First-principles data

Q: What does r2SCAN give for BaCuBi in P63/mmc?
A: The formation energy is -0.7 eV per atom.

Q: What does HSE06 give for rutile-type ZrO<sub>2</sub> in P4<sub>2</sub>/mnm (remark: without LO-TO splitting)?
A: The highest Γ-point phonon frequency is 786 cm^-1.
Experiment gives ZrO2 (monoclinic, P21/c) a highest zone-centre phonon of 753 cm⁻¹ (powder, Raman spectroscopy).

Q: What does r2SCAN give for Hf<sub>3</sub>O<sub>3</sub>N<sub>2</sub> (010) in Cmcm?
A: The E<sub>surf</sub> is 1.3 J m-2.

Task: estimate the DD-r2SCANH with spin-orbit coupling result for Zn<sub>2</sub>InSbO<sub>6</sub> in R3.
Answer: difference between the lowest direct and fundamental band gaps (E<sub>dir</sub> − E<sub>g</sub>) in DD-r2SCANH 0.00 eV

Task: estimate the r2SCAN+U result for the (100) surface of PdCrSbO6 in P42nm.
Answer: E<sub>surf</sub> 1.4 J m-2

Q: What does r2SCAN give for Y<sub>3</sub>Mg<sub>2</sub>Os in P4/mmm?
A: The calculated VBM–CBM gap is 0.0 eV.

Task: estimate the DD-RSH-CAM with spin-orbit coupling result for ZnAlAsS in Pmm2.
Answer: calculated VBM–CBM gap 1.8 eV

Task: estimate the r2SCAN result for LiLa<sub>2</sub>FeO<sub>6</sub> in R-3.
Answer: phonon mean free path at 50% cumulative lattice thermal conductivity at 300 K (BTE, r2SCAN) 3.2 nm and r2SCAN BTE 4ph share of heat-carrying phonon scattering at T = 300 K 15.0 %

Task: estimate the r2SCAN result for Gd<sub>3</sub>ONSe<sub>2</sub> in C2/m.
Answer: mean atomic volume 21 Å^3/atom

Q: What does a learned potential, harmonic, on a structure that the potential relaxed and DFT didn't give for CuMnInSe<sub>3</sub> in P-4?
A: The lowest Γ-point optical phonon frequency from a machine-learned potential (negative if imaginary) is 34 cm^-1, the MLIP highest zone-center phonon frequency without the non-analytical correction is 253 cm^-1, the MLIP-predicted frequency of the softest cell-doubling mode (negative for an unstable mode) is 21 cm^-1, the largest imaginary phonon frequency from a machine-learning potential (given as negative, 0 if none) is 0 cm^-1, the upper limit of the phonon spectrum predicted by an ML potential is 253 cm^-1 and the first moment of the normalised phonon DOS from a machine-learned potential is 145 cm^-1.

Task: estimate the HSE06 result for SrCaTi2O6 in Cmcm.
Answer: magnetic moment per atom 0.0 μB/atom

Task: estimate the HSE06 result for kesterite Ag₂ZnGeS₄ in I4̄, #82.
Answer: calculated lowest direct bandgap 2.15 eV and calculated E<sub>g</sub>^SOC 2.14 eV
Experiment gives Ag2ZnGeS4 (phase not stated) a band gap of 2.5 eV (powder). Experiment gives Ag2ZnGeS4 (tetragonal, I-42m) a band gap of 2.5 eV.

Q: What does Boltzmann equation in PET-OMat, on a structure that the potential relaxed and DFT didn't give for defect chalcopyrite CoGa<sub>2</sub>S<sub>4</sub> (temperature: 300, grain: 50) (remark: without scattering by spins)?
A: The Tr(κ<sub>L</sub>)/3 at 300 K (BTE, ML interatomic potential) is 12.34 W m⁻¹ K⁻¹, the maximum directional lattice thermal conductivity κ<sub>lat</sub> at T = 300 K (BTE with MLIP force constants) is 14.58 W m⁻¹ K⁻¹, the lattice thermal conductivity along the least conductive direction at 300 K (BTE, machine-learned potential) is 11.22 W m⁻¹ K⁻¹, the κ<sub>ph</sub> anisotropy ratio (max/min, 300 K, MLFF + BTE) is 1.30, the average lattice thermal conductivity without isotope scattering at 300 K from the Boltzmann transport equation with a machine-learned interatomic potential is 12.51 W m⁻¹ K⁻¹ and the a-axis lattice thermal conductivity at 300 K (BTE, machine-learned potential) is 11.22 W m⁻¹ K⁻¹.

Q: What does r2SCAN, with independent particles give for LiTi2N in P63/mmc?
A: The k (film, λ = 248 nm) is 1.70 and the film n at 248 nm is 1.69.

Q: What does r2SCAN give for RaVSe<sub>3</sub> in Cmc2<sub>1</sub>?
A: The magnetic moment per atom is 0.2 μB/atom.

Q: What does r2SCAN give for Ag<sub>3</sub>ZrTe<sub>4</sub> in P-43m?
A: The phonon mean free path at 50% cumulative lattice thermal conductivity at 300 K (BTE, r2SCAN) is 30.0 nm and the r2SCAN BTE 4ph share of heat-carrying phonon scattering at T = 300 K is 22.7 %.

Task: estimate the r2SCAN result for Mg<sub>2</sub>Co<sub>3</sub>AlS<sub>8</sub> in R-3m.
Answer: calculated VBM–CBM gap 1.2 eV

Q: What does r2SCAN give for Cu3PS4 in Pmn21?
A: The D<sub>calc</sub> is 4.24 g/cm³, the energy above the convex hull of competing phases is -63 meV atom⁻¹ and the E<sub>coh</sub> per atom is 3.72 eV per atom.

Task: estimate the r2SCAN result for LuGaO<sub>3</sub> in P6<sub>3</sub>cm.
Answer: mean atomic volume 12 Å^3/atom

Task: estimate the AMSET without the carriers' screening of phonons (r2SCAN's bands fitted to HSE06's, with spin-orbit coupling) result for MgAg₂SiTe₄ in No. 82 (temperature: 900, bands: hse06, carriers: holes, doping: 19).
Answer: AMSET-calculated hole mobility μ<sub>h</sub> at 900 K 13 cm²/(V s), μ<sub>h</sub> (AMSET, 900 K, second-best axis) 13 cm²/(V s), fraction of hole scattering due to polar phonons in the pure crystal at 900 K 90 %, polar optical phonon scattering rate of holes in the pure crystal at 900 K 133.4 per ps, AMSET carrier mobility at a p-type doping level of 10¹⁹ cm⁻³ and T = 900 K 11 cm²/(V s) and AMSET electrical conductivity at 900 K for a hole concentration of 10¹⁹ cm⁻³ 18 S/cm

Q: What does r2SCAN give for Pb<sub>4</sub>Os<sub>6</sub>O<sub>19</sub> in I23?
A: The mean atomic volume is 13 Å^3/atom.

Task: estimate the r2SCAN result for Ti<sub>3</sub>W<sub>2</sub>MoB<sub>4</sub> in Amm2.
Answer: mean atomic volume 11 Å^3/atom

Task: estimate the r2SCAN result for Mg<sub>4</sub>CuIn in I422.
Answer: magnetic moment per atom 0.0 μB/atom

Q: What does HSE06 give for AgHg<sub>2</sub>InSe<sub>4</sub> in Cm?
A: The thermal-conductivity-weighted median phonon mean free path at 300 K from HSE06 BTE calculations is 6.1 nm and the 4-phonon to total scattering rate ratio τ<sub>4ph</sub>⁻¹/τ<sub>tot</sub>⁻¹ for heat-carrying modes at 300 K (HSE06) is 41.1 %.

Q: What does r2SCAN give for ZnAl<sub>2</sub>Te<sub>4</sub> in I-4?
A: The compression modulus is 35 GPa.

Q: What does Boltzmann equation in r2SCAN give for RhAs<sub>2</sub> in P2<sub>1</sub>/c?
A: The off-diagonal share of the lattice thermal conductivity at 300 K from r2SCAN Boltzmann transport is 0.34 %, the lattice thermal conductivity anisotropy κ<sub>max</sub>/κ<sub>min</sub> at 300 K (r2SCAN) is 1.21, the smallest principal value of the lattice thermal conductivity tensor at 300 K calculated with the r²SCAN functional is 25.18 W m⁻¹ K⁻¹, the r2SCAN average phonon linewidth-to-frequency ratio at 300 K is 0.2 % and the κ<sub>l</sub>,avg (300 K, phonon BTE, r2SCAN) is 28.54 W m⁻¹ K⁻¹.

Q: What does r2SCAN+D4 give for GeAs<sub>4</sub>Se<sub>4</sub> in P-3m1 (remark: only rough, in a semimetal)?
A: The second-highest principal plasma energy divided by the highest is 1.

Q: What does r2SCAN, with independent particles give for MnPd<sub>4</sub> in I4/m?
A: The k (film, λ = 193 nm) is 1.62, the film n at 193 nm is 0.95 and the absorber thickness for OD = 3 at λ = 193 nm is 70 nm.

Q: What does r2SCAN give for CuInSiSe<sub>4</sub> in I-4?
A: The mean atomic volume is 25 Å^3/atom.

Task: estimate the r2SCAN result for BeB2 in Cmcm.
Answer: compression modulus 176 GPa
Experiment gives BeB2 (P6/mmm) a bulk modulus of 163 GPa (ceramic, contains a small amount of Be2B, sample density 2.25 g/cm3).

Task: estimate the r2SCAN result for Hf<sub>4</sub>CuSi<sub>4</sub> (001) in C2/m.
Answer: WF 4.1 eV

Task: estimate the r2SCAN result for Ca<sub>2</sub>Zn<sub>2</sub>Si<sub>3</sub> in Cmcm.
Answer: phonon-limited resistivity at 300 K along the most conductive direction (r2SCAN) 45.52 μΩ cm